First-principles data

formula & space group & case & functional & remark & result & measured \\
\hline
CsNiO$_2$ & Cmcm & spin-polarized, FM & SCAN & - & largest spin moment on one atom 0.607 μB & - \\
MnFeCo6 & I4/mmm & - & HSE06 hybrid DFT & - & computed band gap 0.00 eV & - \\
beta-CuCNS & R3m & - & DFT (PBEsol) & - & hole mass (harmonic mean over directions) 0.642 m_e & - \\
A15 V$_3$Si & Pm$\bar{3}$n & - & vdW-DF2 & - & volume 13.6 Å³/atom & volume = 13.24 Å³/atom (diffraction) \\
Sb2In2Se3Te3 & R3m & - & r2SCAN+D3(BJ) & - & volume 29.0 Å³/atom & - \\
Mn$_2$FePd$_6$ & Fmmm & under +4.5% shear between [100] and [010] & DFT (PBEsol) & not the ground state & mean distance to the nearest neighbour 2.569 Å; shortest distance from Mn to its first shell of neighbours 2.571 Å; longest distance from Mn to its first shell of neighbours 2.805 Å & - \\
RbKZnTe & F-43m & - & DD-r2SCANH & - & computed band gap 2.72 eV & - \\
ordered TiSnS$_{2.5}$Se$_{1.5}$ & P3m1 & - & HSE06+D3 & - & volume 22.6 Å³/atom & - \\